Simulation summary

Y4P3Bi [Pm-3m, #221] / vdW-DF2 / volume per atom: 26.7 Å³ per atom
VAu4 [C2/m] / rev-vdW-DF2 / N(E) within ~0.4 eV of E_F: 0.766 states/eV per atom / largest single-site spin moment (m_max): 2.034 μB [experimental value: VAu4 (I4/m): ordered moment = 1 μB (for V, pulsed-field magnetization)]
TiZrSe2Te2 [P3m1, #156], at a pressure of 1.5 GPa / rMS-RPBEl / N(E) within ~0.2 eV of E_F: 0.292 states/eV per atom
C6H4F8N2O6 [P-1], +0.8% biaxial strain in the (100) plane / rVV10 / volume per atom: 10.6 Å³ per atom [experimental value: unstrained C6H4F8N2O6 (P-1): volume = 11.69 Å³/atom (293 K, diffraction)]
Fe2AgSbTe4 [I-42m, #121] / HSE06 (remark: not the ground state) / largest single-site spin moment (m_max): 3.631 μB
CoFe2Ni5 [Cmmm] / MEAM (force field) / volume per atom: 11.3 Å³ per atom
In3BP2As2 [Cmm2, #35] / PET-OMat-S (machine-learned potential) / K_0: 65 GPa
CuCo2Zr3 [P4/mmm, #123], (001)-plane biaxial strain: -0.5% / r2SCAN / out-of-plane strain ε_⊥ for the (001) orientation: 0.601 %
Pt3WSe8 [C2/m, #12] / rev-vdW-DF2 / N(E) within ~0.4 eV of E_F: 0.403 states/eV per atom
PdIrLaSb2 [P4/nmm, #129] / SevenNet-0 (machine-learned potential) / wavenumber of the lowest-lying optical phonon at the Brillouin zone centre (negative if imaginary): 11.17 cm^-1
SnVW2S8 [Imm2, #44], (010) in-plane biaxial strain of -2.25%, no out-of-plane cell relaxation / BEEF-vdW / calculated E_g: 0.00 eV
Co8W2MoTa [P3m1, #156] / PBEsol / elastic stiffness c44: 111.0 GPa / Poisson's ratio (Voigt–Reuss–Hill average): 0.296 / longitudinal sound velocity v_l (polycrystalline): 6.120 km s⁻¹ / transverse acoustic velocity v_T in polycrystalline form: 3.291 km s⁻¹ / Debye temperature (elastic): 481.3 K